monoclinic Ge1 N2 O1 Si1 [Cm, #8], neutral Cu_i, calculated in a cell of 30 atoms by DFT-PBE → largest atomic shift in the host crystal 0.193 angstrom
4H-SiC, (10-10) surface, H-terminated 5.3 Å slab by rev-vdW-DF2 → calculated VBM–CBM gap 3.19 eV; vs measured: bulk SiC (4H, P63mc): band gap 3.1 eV (298 K)
rucklidgeite (PbBi2Te4), freestanding sheet, layer count 2 by vdW-DF-cx → CBM depth below vacuum 4.52 eV
CaCdF4 [Pmmn], (100) surface, 5.8 Å film by DFT-PBE → mean nearest-neighbour (NN) spacing 2.317 angstrom, film thickness t from the outermost nuclear positions 3.913 angstrom, shortest nearest-neighbor distance 2.288 angstrom
monoclinic Ge2 S1 Se1 [P21/m, #11], freestanding sheet, number of layers: 1 by DFT-r2SCAN → CBM depth below vacuum 3.25 eV
BN [Fmm2], sheet, 2 layers by rev-vdW-DF2 → cleavage energy E_cl 0.37 J m⁻²
rosiaite-type SrSb2O6, neutral Sr_i, calculated in a cell of 27 atoms by HSE06@PBE → calculated widest DOS gap near the Fermi level E_F 2.466 eV, calculated energy of the lowest unoccupied state relative to the highest occupied state 2.234 eV; vs measured: undoped SrSb2O6 (P-31m): band gap 5.0 eV (powder, optical)
trigonal Mo1 N2 Ta1 [P-3m1, #164] by SevenNet-l3i5 (machine-learned potential) → volume per atom 10.9 A^3/atom